Calculated properties

Ac3N2 (space group R-3m) by r2SCAN meta-GGA => mass density 8.96 g cm⁻³, decomposition energy ΔE_d (compound minus competing phases) 32 meV/atom, cohesive energy (E_coh) 5.03 eV per atom, electronic DOS g(E_F) 0.64 per eV per atom
La10Sb3Te3 (space group P-62m), (10-12) slab by r2SCAN+rVV10 => surface formation energy 0.94 J m-2
SrAuAl4Ge2 (space group R-3m) by r2SCAN meta-GGA => formation energy -0.49 eV per atom
alpha-Pt2Si, Ag as a dilute alloying solute by r2SCAN meta-GGA => E_sol(Ag_Si) 1.25 eV, ΔH_sol(Ag on Si site) at saturation 1.25 eV, volume change per Ag atom substituting for Si 8.2 Å^3, Ag_Si–vacancy binding energy -0.25 eV
CeIrIn2 (space group Cmcm), neutral In vacancy, In-rich by r2SCAN meta-GGA => E_f 1.66 eV
IrMoTa2 (space group Fm-3m) by r2SCAN meta-GGA => mass density 16.60 g cm⁻³, decomposition energy ΔE_d (compound minus competing phases) 31 meV/atom, cohesive energy (E_coh) 7.61 eV per atom, electronic DOS g(E_F) 0.69 per eV per atom
B4Mn2Ti (space group Immm) by DFT (PBEsol) => formation energy -0.73 eV per atom
Co4FeNi4 (space group I4/mmm) by r2SCAN meta-GGA => formation energy -0.02 eV per atom
KAg4Te3 (space group P4/mmm) by r2SCAN meta-GGA => cell volume per atom 27.7 Å3/atom
CeCuAgIn (space group F-43m) by r2SCAN meta-GGA (remark: the magnetic order is undecided) => highest magnetic moment on any atom 0.93 Bohr magnetons, spontaneous magnetization 0.00 T, abs(P(E_F)) 0.00 %, ferromagnetic stabilization energy relative to the lowest competing magnetic order -2 meV per magnetic atom
Cs4H6Sr (space group R-3c), (11-20) slab by r2SCAN meta-GGA => E_vac − E_VBM 3.69 eV
AuBi2O4Pr (space group P4/mmm) by r2SCAN+rVV10 => mass density 9.77 g cm⁻³, decomposition energy ΔE_d (compound minus competing phases) 78 meV/atom
Li2MnS4Si (space group I-4) by HSE06 hybrid DFT => calculated bandgap energy 3.86 eV
Ge4Ta3Zr (space group Pm-3m), no spin by r2SCAN meta-GGA => cell volume per atom 18.4 Å3/atom
La3IrPt (space group R3), (0001) surface by r2SCAN meta-GGA => surface formation energy 0.88 J m-2
Ag8Al8CaO32Zn15 (space group I-4) by r2SCANh => magnetization M 0.00 μB/atom
Nb3AsTe3 (space group P63/m) by r2SCAN meta-GGA => modulus of rigidity 48 GPa, modulus of elasticity in tension 117 GPa
CaPb3 (space group Pm-3m) by r2SCAN meta-GGA => mean formation energy of a set of vacancies 0.65 eV
RuSi2Y (space group P21/m) by r2SCAN meta-GGA => mass density 5.79 g cm⁻³, decomposition energy ΔE_d (compound minus competing phases) -2 meV/atom, cohesive energy (E_coh) 5.84 eV per atom, electronic DOS g(E_F) 0.37 per eV per atom
FeGe2Mn3 (space group Amm2), (013) slab, no spin by r2SCAN+rVV10 => surface formation energy 1.62 J m-2
Ca2RhZn3 (space group R-3m) by r2SCAN+rVV10 => bulk modulus B 77 GPa
CoPrSi (space group P4/nmm) by r2SCAN meta-GGA => bulk modulus B 61 GPa
post-titanite CaGe2O5 by r2SCAN meta-GGA => cell volume per atom 10.8 Å3/atom [expt.: CaGe2O5 (P1): volume 11.28 Å³/atom (diffraction)]
AlCNSi (space group P3m1), start: r²SCAN by GW (G0W0 from r2SCAN) => calculated bandgap energy 4.93 eV